DFT results

(100) Ag<sub>2</sub>Ca<sub>6</sub>Mg surface in Immm by r2SCAN => surface energy σ 0.59 J/m²
C<sub>2</sub>TaV<sub>2</sub> in R-3m by PBEsol => cell volume per atom 10.9 Å³/atom
Ca<sub>2</sub>RuO<sub>4</sub> (dicalcium ruthenate) in Pbca by r²SCAN+rVV10 => density ρ 4.68 g/cm3, decomposition energy ΔE<sub>d</sub> (compound minus competing phases) 27 meV per atom, cohesive energy 5.65 eV per atom
Mn9FeCo8Al18 in C2/m by PBEsol (remark: the magnetic order is undecided) => maximum on-site magnetic moment 2.00 μ_B, spontaneous magnetization 0.46 T, unsigned degree of spin polarisation at E<sub>F</sub> 22 %, energy change from FM to the most stable non-FM ordering 2 meV per magnetic atom
Heusler InNi<sub>2</sub>Zr in Fm-3m by r2SCAN => density ρ 8.72 g/cm3, decomposition energy ΔE<sub>d</sub> (compound minus competing phases) 1 meV per atom, cohesive energy 4.79 eV per atom, N(E<sub>F</sub>) 0.80 per eV per atom
Al<sub>7</sub>Fe<sub>5</sub>Y in Imm2 by r2SCAN => computed band-gap energy 0.00 eV
Ta5Si3O in P63/mcm by r2SCAN => computed band-gap energy 0.00 eV
BaMgO<sub>2</sub> in Cmcm by r2SCAN (remark: no self-trapped carrier was found) => electron self-trapping energy 0.00 eV, self-trapping energy of a metal- or metalloid-centered electron polaron 0.00 eV
In<sub>2</sub>P<sub>4</sub>SnZn in I-4 by r²SCAN+rVV10 => compression modulus 73 GPa
AsCuMg in Pnma by r²SCAN+rVV10 => cell volume per atom 16.1 Å³/atom [experiment: volume 16.40 Å³/atom (diffraction)]
Sc5SiTe5 in Cm, (11-2) surface by r2SCAN => surface energy σ 0.44 J/m²
MnCr<sub>2</sub>S<sub>4</sub> (manganese thiochromite) in C2/m by r²SCAN+rVV10 => cell volume per atom 17.1 Å³/atom [experiment: MnCr2S4 (Fd-3m): volume 18.45 Å³/atom (diffraction)]
(110) RuTcZr<sub>2</sub> surface in Fm-3m by r2SCAN => work function 4.21 eV
CuSi64 in R-3m by r2SCAN => computed band-gap energy 0.00 eV
BaF<sub>8</sub>In<sub>2</sub> in C2/m by r2SCAN => compression modulus 106 GPa
SrPd2Zn2 in I4/mmm, (114) surface by the study of adsorption in HSE06 (starting from r²SCAN's structures) => H adsorption energy (HSE06) -0.607 eV, energy of adsorption of CO from the Heyd–Scuseria–Ernzerhof (HSE06) functional -1.00 eV, ΔE<sub>ads</sub>(H) − ΔE<sub>ads</sub>(CO) (HSE06) 0.39 eV
InNiSc in P-62m by r2SCAN => E<sub>form</sub> -0.51 eV per atom
Cr<sub>7</sub>Nd<sub>8</sub>NiO<sub>24</sub> in P-1 by r²SCAN+U (remark: 4f moments left out) => maximum on-site magnetic moment 2.37 μ_B, spontaneous magnetization 0.10 T, energy change from FM to the most stable non-FM ordering -25 meV per magnetic atom
Ni<sub>7</sub>PtSi<sub>8</sub> in P-1 by PBEsol => magnetic moment 0.00 Bohr magnetons per atom
weberite-type La<sub>3</sub>O<sub>7</sub>Ta in Cmcm, neutral V<sub>O</sub> center by HSE06 => vacancy-induced change in total magnetic moment 0.00 μ_B
LiSbF<sub>6</sub> (lithium hexafluoroantimonate) in Fm-3m by r²SCAN+rVV10 => compression modulus 39 GPa
(112) GdPd<sub>2</sub>Si<sub>2</sub> surface in I4/mmm by r2SCAN => work function 4.28 eV
Ag<sub>5</sub>In<sub>2</sub>O<sub>6</sub> in P-31m by r2SCAN => magnetic moment 0.00 Bohr magnetons per atom
CdMgO<sub>4</sub>Pb in P4<sub>1</sub>22 by r²SCAN+rVV10 => magnetic moment 0.00 Bohr magnetons per atom